DFT results

r2SCAN gives HfCuO3 (#148) a volume of 11 Å³ per atom.
PBEsol predicts that Bi2Ni2ScCe (#115) has a volume of 21 Å³ per atom.
MACE-MPA-0 (machine-learned potential) gives Ti4B2SnPb (#10) a volume of 16 Å³ per atom.
Experimentally, unstrained C6H6BFO2 (P21/c) has a volume of 9.74 Å³/atom (100 K, diffraction). rVV10 gives C6H6BFO2 (#14) (under biaxial strain of +2% in the (010) plane) a volume of 10 Å³ per atom.
In experiments on unstrained Ni3Mo (Pmmn), the volume is 11.90 Å³/atom (diffraction). EAM (force field) predicts that D0a Ni3Mo (under biaxial strain of -1.2% in the (010) plane) (remark: doubtful: it relaxed to a cell whose proportions differ from the given one's by over 8%) has a volume of 12 Å³ per atom.
LDA gives Ni2CoV2Si4 (#156) a volume of 13 Å³ per atom.
HSE06 predicts that ZnCd2PbSe4 (#1) (P1 configuration, 54% heteroatomic pairs) has a volume of 28 Å³ per atom.
r2SCAN gives Sn3Au3NiIn2 (#156) a volume of 23 Å³ per atom.
vdW-DF2 gives AgPdSr2 (#123) a volume of 30 Å³ per atom.
r2SCAN gives Al2AuNi3 (#191) a volume of 14 Å³ per atom.
HSE06 predicts that AlGa6P6As (#160) (P = 1 GPa) has a volume of 20 Å³ per atom.
r2SCAN predicts that USbBi (#129) (under biaxial strain of +1.2% in the (001) plane) (remark: doubtful: the cell isn't fully relaxed) has a volume of 30 Å³ per atom.
MACE-MPA-0 (machine-learned potential) gives NbV8 (#139) a volume of 14 Å³ per atom.
vdW-DF-C09 predicts that In6N4PAs (#156) (P = 2 GPa) has a volume of 19 Å³ per atom.
PBEsol predicts that HgPbTe2 (P63mc) has a volume of 40 Å³ per atom.
In experiments on NiSe2 (Pa-3), the volume is 17.67 Å³/atom (diffraction). r2SCAN gives nickel diselenide (NiSe2) (#12) a volume of 18 Å³ per atom.
PBEsol gives Pt7Co6Fe (#12) (under biaxial strain of +3% in the (001) plane) a volume of 13 Å³ per atom.
r2SCAN gives La2SrTe2F4 (#139) ([001] axis strained uniaxially by +2%) a volume of 21 Å³ per atom.
rev-vdW-DF2 predicts that Hf3Ge3S2Se10 (Cm) has a volume of 25 Å³ per atom.
r2SCAN gives AuSbSe (#12) (P = 4 GPa) a volume of 24 Å³ per atom.
PBEsol predicts that CuCa2Ge2 (#12) ([100] axis strained uniaxially by +0.5%) has a volume of 21 Å³ per atom.
SevenNet-l3i5 (machine-learned potential) predicts that In4NAs3 (P3m1) (+1% uniaxial strain along [0001]) has a volume of 26 Å³ per atom.
r2SCAN gives Ir3FeNb2 (#65) a volume of 15 Å³ per atom.
PET-OMat-S (machine-learned potential) predicts that Nb4Ti (#12) ([100] axis strained uniaxially by +1.6%) has a volume of 18 Å³ per atom.